ordered KTe0.5S1.5 (space group P21/c)
functional: r²SCAN+rVV10
cell volume per atom: 31 A^3/atom
measured: volume = 31.75 Å³/atom (293 K, diffraction)

K2EuNb5O15 (space group Pbam)
functional: r2SCAN
cell volume per atom: 13 A^3/atom

Tl2CaInBr5 (space group Cmc21)
functional: r²SCAN+rVV10
cell volume per atom: 35 A^3/atom

Sc6Co7Al16 (space group Fm-3m)
functional: r2SCAN
cell volume per atom: 15 A^3/atom